Simulation summary

Task: estimate the r2SCAN+rVV10 result for C7H5Br2NO2 (space group P-1) (under uniaxial strain of -3% in the [001] direction).
Answer: average volume per atom 11.8 Å^3/atom
In the lab, unstrained C7H5Br2NO2 (P-1) shows a volume of 12.35 Å³/atom (293 K, diffraction).

Task: estimate the DFT-r2SCAN result for Fe5Si7 (space group I4mm) (remark: doubtful).
Answer: average volume per atom 12.6 Å^3/atom

Q: What does vdW-DF-C09 give for VRh3 (space group Pm-3m) (ε_biax = +1.6% in the (001) plane)?
A: The average volume per atom is 13.6 Å^3/atom.
As measured, unstrained VRh3 (Pm-3m) has a volume of 13.55 Å³/atom (diffraction).

Task: estimate the DFT-PBEsol result for WTi2Si2C5 (space group R3m) (under an applied pressure of 5 GPa).
Answer: average volume per atom 11.5 Å^3/atom

Q: What does r2SCAN+SOC give for Pd5AuSn3 (space group P6_3/mcm)?
A: The average volume per atom is 17.1 Å^3/atom.

Q: What does DFT-HSE06 give for Si3GeC2 (space group Cmc2_1) (under uniaxial strain of +1% in the [100] direction)?
A: The average volume per atom is 13.2 Å^3/atom.

Q: What does DFT-PBEsol give for Cu3Se2 (space group R32)?
A: The average volume per atom is 16.2 Å^3/atom.
Experiment gives Cu3Se2 (P-421m) a volume of 17.54 Å³/atom (diffraction).

Task: estimate the PET-MAD-S 1.6 (machine-learned potential) result for Rb2CaMgSb2 (space group P-4m2) (under uniaxial strain of +0.5% in the [001] direction).
Answer: average volume per atom 37.2 Å^3/atom

Q: What does PBEsol+D3 give for CaPb2 (space group R-3m)?
A: The average volume per atom is 32.1 Å^3/atom.

Q: What does MACE-MPA-0 (machine-learned potential) give for Ti2TaNbCo2Al10 (space group I4/mmm)?
A: The average volume per atom is 15.2 Å^3/atom.

Q: What does PET-OMat-S (machine-learned potential) give for GaAl2Bi3 (space group P3m1)?
A: The average volume per atom is 33.7 Å^3/atom.

Task: estimate the r2SCAN+rVV10 result for ZrNb3Se8 (space group R-3m).
Answer: average volume per atom 23.5 Å^3/atom

Q: What does PET-MAD-S 1.6 (machine-learned potential) give for HfTiPt3Ni3 (space group Fmmm)?
A: The average volume per atom is 13.9 Å^3/atom.

Q: What does PET-OMat-S (machine-learned potential) give for ZrPt4Au4 (space group I4/mmm)?
A: The average volume per atom is 17.0 Å^3/atom.

Q: What does DFT-r2SCAN give for hexagonal Gd2O3 (space group P-3m1)?
A: The average volume per atom is 14.2 Å^3/atom.
Experiment gives Gd2O3 (Ia-3) a volume of 15.70 Å³/atom (diffraction).

Q: What does DFT-PBEsol give for NbV4Co (space group F-43m)?
A: The average volume per atom is 13.6 Å^3/atom.

Q: What does MACE-MPA-0+D3(BJ) (machine-learned potential) give for Mg4Zn3O7 (space group R-3m)?
A: The average volume per atom is 9.6 Å^3/atom.

Q: What does DFT-PBEsol give for bismite (Bi2O3) (under uniaxial strain of -2% in the [100] direction)?
A: The average volume per atom is 16.2 Å^3/atom.
Measurements on unstrained Bi2O3 (P21/c) find a volume of 16.47 Å³/atom (diffraction).

Task: estimate the DFT (LDA) result for C2I4O2Pt2 (space group C2/c) (remark: doubtful: it relaxed to a cell whose proportions differ from the given one's by over 8%).
Answer: average volume per atom 23.8 Å^3/atom

Task: estimate the DFT-HSE06 result for BaCa3Rh6Cu2 (space group R3m).
Answer: average volume per atom 18.0 Å^3/atom

Q: What does DFT-r2SCAN give for K2ZrBr5Cl (space group I4mm)?
A: The average volume per atom is 32.7 Å^3/atom.

Task: estimate the DFT-r2SCAN result for Pd3Te8 (space group R-3) (+2.4% uniaxial strain along [0001]).
Answer: average volume per atom 25.8 Å^3/atom

Task: estimate the DFT-r2SCAN result for ScTi2N3 (space group P-3m1).
Answer: average volume per atom 10.0 Å^3/atom

Task: estimate the DFT-r2SCAN result for Mg3Cd2BeSe6 (space group P3m1).
Answer: average volume per atom 25.6 Å^3/atom